Computed values

Calculations on TlMnScF6 (P312) with r2SCAN+U yield a volume of 17.7 Å³/atom.

Calculations on Zr3Mn (Cmcm) with r2SCAN yield a volume of 21.3 Å³/atom.

With r2SCAN, we obtain for MgGe2 (R-3m) a volume of 20.7 Å³/atom.

With r2SCAN+U+rVV10, we obtain for KTi2Br8 (P-1) a volume of 34.7 Å³/atom.

With r2SCAN, we obtain for double perovskite Sr2GdTaO6 a volume of 14.3 Å³/atom.

With r2SCAN, we obtain for LiMgPaS4 (Imma) a volume of 22.8 Å³/atom.

Calculations on NaTl2AgF8 (I-4m2) with r2SCAN yield a volume of 13.5 Å³/atom.

With r2SCAN+rVV10, we obtain for Rb2CeI4Br2 (C2/m) a volume of 40.8 Å³/atom.

Calculations on Eu2TiO5 (Pnma) with r2SCAN yield a volume of 14.1 Å³/atom. In the lab, it shows a volume of 14.05 Å³/atom (diffraction).

Calculations on Hf2(PO4)2(SO4) (Cc) with r2SCAN yield a volume of 15.2 Å³/atom.

With r2SCAN, we obtain for Ba6Y3Cu9O20 (P-1) a volume of 13.8 Å³/atom.

With r2SCAN, we obtain for YAgGe2S6 (C2/c) a volume of 23.1 Å³/atom.

Calculations on NiAuS2 (R-3m) with r2SCAN yield a volume of 17.6 Å³/atom.

With r2SCAN, we obtain for Y2TiRh2 (C2/c) a volume of 20.9 Å³/atom.

With r2SCAN, we obtain for EuAlTaO5 (C2/c) a volume of 13.2 Å³/atom.

Calculations on Ta4CoC2 (Cmcm) with r2SCAN yield a volume of 13.2 Å³/atom.

Calculations on Ca3Rh2Bi3 (Cmcm) with r2SCAN+rVV10 yield a volume of 25.1 Å³/atom.

Calculations on Cs5Pt2At (I4/mcm) with r2SCAN yield a volume of 46.6 Å³/atom.

With r2SCAN+rVV10, we obtain for LiAc6Si2S14 (P3) a volume of 25.0 Å³/atom.

With r2SCAN, we obtain for Ga6Al (P4/nbm) a volume of 18.9 Å³/atom.

With r2SCAN, we obtain for LaCuAuIn (F-43m) a volume of 21.9 Å³/atom.

With r2SCAN+rVV10, we obtain for Rb3AgSe4 (Immm) a volume of 33.8 Å³/atom.

Calculations on Ti2Nb5Rh (Pbam) with r2SCAN yield a volume of 17.1 Å³/atom.

Calculations on BaFeSn3 (I4mm) with r2SCAN yield a volume of 27.1 Å³/atom.